crystal	space group	method	cell volume per atom [Å^3/atom]	expt.
ReAl	No. 129	r²SCAN	14.1	-
LiHfZr₃Cl₄	No. 166	r2SCAN+D4	21.1	-
Ba₂OTe	No. 129	HSE	32.2	volume 31.49 Å³/atom (200 K, diffraction)
ScCoNi₄	No. 216	r²SCAN	12.3	-
RbLi(NO₃)₂	No. 8	r²SCAN	14.0	-
TlCaBr3	Cmcm	HSEsol	31.7	-
CaMn₄Al₈	No. 139	r²SCAN	16.0	-
Sr₃SiO₅	No. 140	r²SCAN	14.2	Sr3SiO5 (P4/ncc): volume 14.44 Å³/atom (diffraction)
NaBC₂O₆	No. 5	HSE	12.4	-
Dy₂S₃	No. 155	r²SCAN	26.8	Dy2S3 (Pnma): volume 21.38 Å³/atom (diffraction)
Zn(OH)F	No. 4	r²SCAN	10.0	Zn(OH)F (Pnma): volume 9.38 Å³/atom (diffraction)
Mn2ReTcO6	R3	r2SCAN+U	11.1	-
YInO₃	No. 194	r²SCAN	14.1	YInO3 (P63cm): volume 13.86 Å³/atom (diffraction)
Re₇B₃	No. 186	GGA-PBE	12.1	-
CaNiO₂	No. 227	r2SCAN+U	11.2	-
Cs₂Co₂O₅	No. 150	r2SCAN+U	23.9	-